## orthorhombic BeSiP₂ in Pmc2₁, no. 26
r2SCAN meta-GGA results
mean atomic volume: 16.7 Å^3/atom

## rhombohedral BiLa₆O₁₂ in R-3, no. 148
r2SCAN meta-GGA results
mean atomic volume: 16.6 Å^3/atom

## trigonal Al₂Co₄O₉ in P-3c1, no. 165
r2SCAN meta-GGA results
mean atomic volume: 8.5 Å^3/atom

## hexagonal Li₆B₇C₅ in P-62m, no. 189
DFT (PBEsol) results
mean atomic volume: 7.8 Å^3/atom

## monoclinic Hf₅Cs₁₀O₂F₃₀ in C2/m, no. 12
r2SCAN+rVV10 results
mean atomic volume: 18.6 Å^3/atom

## ullmannite-type IrSbS
r2SCAN+D4 results
mean atomic volume: 18.5 Å^3/atom
lab value: IrSbS (Pca21): volume = 18.23 Å³/atom (diffraction)

## orthorhombic Ir₄NiW₅ in Pmma, no. 51
r2SCAN meta-GGA results
mean atomic volume: 14.5 Å^3/atom

## trigonal TaTiYO₆ in P312, no. 149
r2SCAN meta-GGA results
mean atomic volume: 12.4 Å^3/atom